When the vanadium silicide VSi (P2_13, no. 198) is calculated with HISS, the theoretical bandgap is 0.00 eV. When the Ta-Rh-Ga-Al compound Ta2Rh2GaAl (P-6m2, no. 187) is calculated with DFT-PBEsol, the theoretical bandgap is 0.00 eV. When cubic diamond (C) is calculated with DFT (LDA), the theoretical bandgap is 4.18 eV. Experimentally, C (Fd-3m) has a band gap of 5.47 eV (diamond). When the cobalt iodide CoI3 (C2/m, no. 12) is calculated with DFT (LDA), the theoretical bandgap is 0.47 eV. When the lead tantalum oxide PbTa7O9 (P4/mmm, no. 123) is calculated with OFR2, the theoretical bandgap is 0.00 eV. We ran DFT-HSE06 on the rhodium nickel silicide Rh4NiSi2 (R-3m, no. 166) and found that its theoretical bandgap is 0.00 eV. We ran SOGGA11 on Pd9Ni2Te (P4/mmm) and found that its theoretical bandgap is 0.00 eV. We ran DFT-HSE06 on the cadmium hafnium nitride CdHfN2 (P3m1, no. 156) (lattice fixed to that of ZnHfN2) and found that its theoretical bandgap is 2.97 eV. When cubic perovskite NaTaO3 is calculated with GW (G0W0 from PBE), the theoretical bandgap is 3.65 eV. As measured, NaTaO3 (phase not stated) has a band gap of 4.0 eV (powder, NiO-loaded photocatalyst). We ran PBE0 on Ga3Al2P4As (R3m, no. 160) (ε_biax = +1.5% in the (0001) plane) and found that its theoretical bandgap is 2.72 eV. When the strontium nickel phosphide SrNiP6 (C2/m, no. 12) is calculated with DFT-PBEsol, the theoretical bandgap is 0.00 eV. When Ge2SiC (R-3m, no. 166) (P = 2 GPa) is calculated with DFT-HSE06, the theoretical bandgap is 0.00 eV.